crystal, symmetry, system, functional, cell volume per atom [Å^3/atom], expt.
MnSn₂, "I4/mcm, #140", uniaxially strained by +1.6% along [001], SevenNet-l3i5 (machine-learned potential), 20, "unstrained MnSn2 (I4/mcm): volume = 19.94 Å³/atom (157 K, diffraction)"